Calculated properties

When triclinic In₂Sn₁₇ (P-1) is calculated with r2SCAN+rVV10, the ρ_calc is 7.30 g cm⁻³, the energy above the lowest-energy combination of other phases is 65 meV atom⁻¹, the E_coh per atom is 3.31 eV/atom and the density of states at the Fermi level is 0.44 per eV per atom.
When monoclinic ZrTiS₆ (P2₁/m) is calculated with r2SCAN+rVV10, the ρ_calc is 3.48 g cm⁻³, the energy above the lowest-energy combination of other phases is 17 meV atom⁻¹ and the E_coh per atom is 4.95 eV/atom.
We ran anisotropic Eliashberg theory in r2SCAN on hexagonal Zr₅Bi₃Se (P6₃/mcm) and found that its anisotropic Migdal–Eliashberg critical temperature Tc calculated with r²SCAN is 1.5 K.
We ran GGA-PBEsol on trigonal PdPt₂Ga₆ (P-3m1) and found that its cell volume per atom is 17.2 Å³/atom.
We ran the Bethe-Salpeter equation (on r2SCAN's bands) on tetragonal Cs₂Ge₃O₇ (P-42₁m) (gap: G0W0) and found that its S1 exciton binding energy (BSE) is 0.852 eV, its energy offset ΔE of the lowest optically bright exciton from the lowest singlet state is 0.000 meV, its E(first non-dark singlet) − E(S1) is 0.000 meV, its total oscillator strength per unit volume of the lowest-energy bright exciton is 0.37 per nm³, its first bright exciton's oscillator strength in its most strongly absorbed polarisation is 0.6 per nm³ and its singlet–triplet exchange splitting of the lowest exciton is 181.1 meV.
As measured, Li2B4O7 (I41cd) has an optical gap of 7.3 eV (absorption edge). When Li2B4O7 (P-1) is calculated with HSE06, the theoretical direct band gap is 7.47 eV.
We ran r²SCAN on η-Hf₃N₂ and found that its net magnetization is 0.00 μ_B/atom.
When rhombohedral CsPCl₆ (R-3m) is calculated with r2SCAN+rVV10, the net magnetization is 0.00 μ_B/atom.
In the lab, Ca2CdP2 (Cmc21) shows an optical gap of 1.98 eV (at an unstated temperature, by optical measurements). We ran HSE06 on orthorhombic Ca₂CdP₂ (Cmc2₁) and found that its theoretical direct band gap is 2.05 eV.
When hexagonal Ca₃Rh₂Cd₄ (P-62m) is calculated with r²SCAN, the ΔHf is -0.34 eV/atom.
When cubic Ru₂ZnTe (Fm-3m) is calculated with HSE06, the theoretical band gap is 0.00 eV.
We ran HSE06 on Na2TlAgF6 (R3) and found that its theoretical band gap is 3.49 eV.